At the DFT-LDA level, MoFeP$_2$ (P$\bar{3}$m1, trigonal) shows a density of states within about 0.2 eV of the Fermi energy of 0.638 states/eV per atom and a mean Fermi speed of 3.009 10⁵ m/s.
At the GGA-PBEsol level, Hf$_2$ZrO$_6$ (Immm, orthorhombic) shows a lowest zone-centre optic mode frequency (negative when imaginary) of 95.89 cm⁻¹.
At the GGA-PBE level, InTiF$_4$ (P$\bar{4}$3m, cubic) shows an E$_f$ of -2.60 eV atom⁻¹.
At the r2SCAN+rVV10 level, double perovskite strontium copper tellurate shows a magnetization M of 0.10 μ_B/atom.
According to GW (G0W0 from PBE), PbFCl-type YOCl ((110) biaxial strain, ε = +4.5%) has a calculated lowest direct bandgap of 6.372 eV.
According to GGA-PBEsol, CrTe$_2$ (Pa$\bar{3}$, cubic) (in the ferromagnetic phase) has a magnetization M of 0.76 μ_B/atom. Experiment gives CrTe2 (P-3m1) a saturation moment per atom of 0.5667 μB.
According to GFN1-xTB (tight binding), AlB$_3$N$_4$ (Pm, monoclinic) (+1.8% shear deformation between [100] and [010]) has a strain energy E$_s$ of 1.431 meV per atom and a shear stress component of 3.157 GPa.
At the GGA-PBE level, TlGaPAs (R3m, rhombohedral) shows a G$_{VRH}$ of 30.26 GPa, a Young's modulus (Voigt–Reuss–Hill average) of 76.05 GPa, an elastic stiffness c11 of 96.04 GPa, an elastic stiffness c12 of 31.65 GPa, an elastic stiffness c13 of 25.80 GPa and an elastic stiffness c33 of 110.0 GPa.
According to r²SCAN, a sheet of HfPtSe$_4$ has an E$_{vac}$ − E$_{VBM}$ of 5.81 eV.
According to PBE+D3(BJ), CdSbSnI (Pmmn, orthorhombic) (under 0.5 GPa pressure) has a cell volume per atom of 29.6 Å³/atom.
At the LAK level, Pb$_3$Ge$_5$ (Pmm2, orthorhombic) shows a density of states within about 0.2 eV of the Fermi energy of 0.148 states/eV per atom.
According to GGA-PBE, CdO (Fm-3m) has a cell volume per atom of 13.7 Å³/atom. When CdO (Fm-3m) is measured, the volume is 12.94 Å³/atom (diffraction).
According to GGA-PBE, NiCu$_3$Al$_8$ (C2, monoclinic) has an average nearest-neighbor distance at the 10-coordinate Ni site of 2.518 Å.
According to SevenNet-0 (machine-learned potential), Co (Im-3m) has a cell volume per atom of 10.9 Å³/atom. In experiments on Co (Fm-3m), the volume is 11.17 Å³/atom (diffraction).
At the GGA-PBE level, ordered Zr$_{0.25}$Ti$_{0.75}$Si (Cc, monoclinic) ((001) biaxial strain, ε = -0.75%) shows an a of 7.317 Å, a lattice constant b of 13.25 Å, a cell parameter along the c axis of 6.290 Å, a theoretical density of 4.649 g cm⁻³, an average nearest-neighbor distance of 2.492 Å and a shortest Ti–neighbor distance in the first coordination shell of 2.559 Å.
According to PET-OMat-S (machine-learned potential), PbNdV$_2$O$_5$ (P4/mmm, tetragonal) (remark: without LO-TO splitting) has a highest-frequency Γ mode without LO–TO splitting of 527 cm⁻¹.
According to r2SCAN+rVV10, NbSi3C2Ge2 (P3m1) has a density of states within about 0.2 eV of the Fermi energy of 0.343 states/eV per atom.
At the PET-OMat-S+D3(BJ) (machine-learned potential) level, ordered Cd$_{0.5}$Zn$_{0.5}$S (P3m1, trigonal) shows a cell volume per atom of 22.2 Å³/atom.
At the GGA-PBE level, KLaZrTiO$_6$ (P2/m, monoclinic) shows a theoretical density of 5.163 g cm⁻³, an average nearest-neighbor distance of 2.135 Å, an a of 5.620 Å, a lattice constant b of 4.067 Å, a cell parameter along the c axis of 5.812 Å and an angle β between the conventional lattice vectors a and c of 90.42 °.
At the PBE+D4 level, GaP (R$\bar{3}$m, rhombohedral) ((11$\bar{2}$0) biaxial strain, ε = +0.5%) shows a cell volume per atom of 20.4 Å³/atom. In the lab, unstrained GaP (F-43m) shows a volume of 20.24 Å³/atom (diffraction).
At the GGA-PBEsol level, WVN$_2$ (P4/mmm, tetragonal) (under 2.5 GPa pressure) shows a cell volume per atom of 9.3 Å³/atom.
At the GGA-PBEsol level, HfNbO4 (Pc) shows a theoretical density of 8.729 g cm⁻³, an average nearest-neighbor distance of 2.054 Å, an a of 4.961 Å, a lattice constant b of 5.145 Å, a cell parameter along the c axis of 5.000 Å and an angle β between the conventional lattice vectors a and c of 90.68 °.
At the GGA-PBE level, V$_2$H (C222, orthorhombic) shows a cell volume per atom of 9.9 Å³/atom.
At the GGA-PBEsol level, La$_2$FeTiO$_6$ (Fm$\bar{3}$m, cubic) shows a cell volume per atom of 11.9 Å³/atom.
According to r2SCAN+D3(BJ), In2Ga2Se3Te (R3m) has a m$_e$* of 0.08 mₑ.
According to optB88-vdW, ordered In$_{0.5}$Al$_{0.5}$P (P3m1, trigonal) has a calculated lowest direct bandgap of 1.295 eV. Experimentally, In0.5Al0.5P (alloy, F-43m) has a smallest direct gap of 2.69 eV (film, 5 K).
At the GGA-PBE level, Zr$_3$W$_3$Zn$_4$ (Amm2, orthorhombic) shows a density of states within about 0.2 eV of the Fermi energy of 0.997 states/eV per atom.
At the DFT-LDA level, In2Ga3Al3N8 (Cm) shows a m$_e$* of 0.17 mₑ.
According to GGA-PBEsol, YInAlN$_3$ (Imm2, orthorhombic) has a calculated lowest direct bandgap of 1.399 eV.
According to GGA-PBEsol, ordered W$_{0.25}$Mo$_{0.75}$N (C2/m, monoclinic) has a density of states within about 0.2 eV of the Fermi energy of 0.441 states/eV per atom.
According to GGA-PBE, GeSi3O8 (Cmmm) (-0.8% biaxial strain in the (001) plane) has a hole effective mass (harmonic mean over directions) of 1.237 mₑ.
According to PET-OMAD-S (machine-learned potential), GaAlAsSb (P3m1, trigonal) (ε = +1.6% along [0001], all other strain components zero) has a strain energy E$_s$ of 2.306 meV per atom and a uniaxial normal stress (compression negative) of 1.810 GPa.